DFT results

According to LDA, HP3-silicon disulfide (uniaxial strain ∥ [100]: -4.5%) has an energy relative to the unstrained cell of 3.965 meV/atom and a uniaxial stress, positive in tension of -1.293 GPa.
According to SCAN, rock-salt niobium carbide (space group Fm-3m) (remark: without LO-TO splitting) has a top optical phonon of 507 cm⁻¹. Experiment gives NbC (Fm-3m) a zone-centre TO phonon of 17 THz (zone-centre optical mode, TO and LO not distinguished).
At the GGA-PBE level, CeCuZn (space group Imm2) shows a lattice constant a of 4.518 Å, a lattice constant b of 6.701 Å, a lattice constant c of 7.792 Å, a density of 7.574 g/cm³ and a mean distance to the nearest neighbour of 2.758 Å.
According to GGA-PBEsol, CoFePt (space group C2/m) (ε_biax = +3% in the (100) plane) has a net moment of 1.61 μB per atom.
According to GGA-PBEsol, Be2MgO5Zn2 (space group Cm) (ε_biax = -1.5% in the (001) plane) has a lattice constant a of 15.82 Å, a lattice constant b of 2.939 Å, a lattice constant c of 4.224 Å, a density of 4.431 g/cm³, a mean distance to the nearest neighbour of 1.752 Å and a shortest distance from Zn to its first shell of neighbours of 1.927 Å.
According to SevenNet-l3i5 (machine-learned potential), MgSe4Zn3 (space group P3m1) has a volume of 24.5 Å³ per atom.
At the r²SCAN level, C2TaZr (space group P4/mmm) shows a volume of 12.0 Å³ per atom.
According to SevenNet-l3i5 (machine-learned potential), CrN2Ti (space group P-6m2) has a lowest optical phonon at the zone centre (negative if imaginary) of 69.77 cm⁻¹.
At the HSE06@PBE level, Ge3SSe3Sn (space group Pm) (uniaxial strain ∥ [001]: +1.5%) shows a computed band gap of 1.01 eV.
At the GGA-PBE level, a 2D sheet of BiGeSbTe4 shows a lowest optical phonon at the zone centre (negative if imaginary) of 26.84 cm⁻¹.
According to PET-OMAD-S (machine-learned potential), CdPbSTe (space group R3m) (remark: without LO-TO splitting) has a top optical phonon of 177 cm⁻¹.
According to PET-OMAD-S (machine-learned potential), CGe5Si5Zr (space group Cm) has a volume of 20.1 Å³ per atom.
According to GGA-PBEsol, CdTe4Zn3 (space group Cm) has a volume of 29.5 Å³ per atom.
According to GGA-PBEsol, Hg2SSe (space group P3m1) (+2.4% biaxial strain in the (0001) plane) has a volume of 28.0 Å³ per atom.
According to r2SCANh, LuS7ScSi2 (space group C2) (pressure: 8 GPa) has a computed smallest direct gap of 2.806 eV.
At the GGA-PBE level, Hf2NbO8Zr (space group Pmm2) (uniaxial strain ∥ [100]: +1%) shows a computed band gap of 0.00 eV.
At the GFN1-xTB (tight binding) level, a sheet of W2MoSe6 shows a hole mass (harmonic mean over directions) of 0.944 m_e.
At the GGA-PBE level, Ru2TaTi (space group P4/mmm) (uniaxial strain ∥ [001]: +2%) shows a lowest optical phonon at the zone centre (negative if imaginary) of 113.2 cm⁻¹.
At the GGA-PBEsol level, AuPd (space group Pm-3m) (remark: without LO-TO splitting) shows a top optical phonon of 177 cm⁻¹.
At the GGA-PBEsol level, titanium orthosilicate (space group F-43m) shows a Poisson's ratio (Hill average) of 0.397, a longitudinal speed of sound in a polycrystal of 8.938 km/s, a transverse speed of sound in a polycrystal of 3.696 km/s and an elastic Debye temperature of 454.2 K.
According to MACE-MPA-0 (machine-learned potential), B7GaN7P (space group Imm2) (remark: doubtful: it includes the strain energy of another functional's geometry) has an energy of formation of -0.37 eV per atom.
According to GGA-PBEsol, C4Co4SrY (space group F222) has an energy of formation of -0.11 eV per atom.
At the HSE06+D3(BJ)-ATM level, In2O6W (space group P42/mnm) ((001) in-plane biaxial strain of +2%, no out-of-plane cell relaxation) shows a computed band gap of 2.86 eV.
According to GGA-PBE, AsTaTe4 (space group Cmmm) has a computed band gap of 0.00 eV.
At the PBE+D3(BJ) level, BrI2PbRb (space group Pmmm) (pressure: 8 GPa) shows a hole mass (harmonic mean over directions) of 0.197 m_e.
According to r²SCAN, Ge2SeTe (space group Cm) (+2% biaxial strain in the (010) plane) has a volume of 26.6 Å³ per atom.
According to GGA-PBEsol, Sr2AlNbO6 (space group I4/m) has a mean electron mass of 0.87 electron masses.
At the GGA-PBE level, MoTa (space group Cmmm) shows a volume of 16.9 Å³ per atom.
At the GGA-PBE level, Fe10LuSi2 (space group Immm) shows a net moment of 1.55 μB per atom.
According to r²SCAN, AlAsGa4PSb3 (space group Cm) (uniaxial strain ∥ [001]: +3%) has a volume of 26.3 Å³ per atom.
According to GGA-PBE, InLaPt (space group P-62m) has a density of 10.20 g/cm³, a mean distance to the nearest neighbour of 2.974 Å, a lattice constant a of 7.761 Å, a lattice constant c of 4.201 Å and a mean distance from the Pt site to its 9 nearest neighbours of 3.048 Å. As measured, InLaPt (P-62m) has a = 7.699, c = 4.133 Å (hexagonal ZrNiAl-type, 300 K, powder XRD).
According to r²SCAN, MgPbS6Zn4 (space group R3m) (using the MgCdZn4S6 cell parameters) has a computed smallest direct gap of 1.715 eV.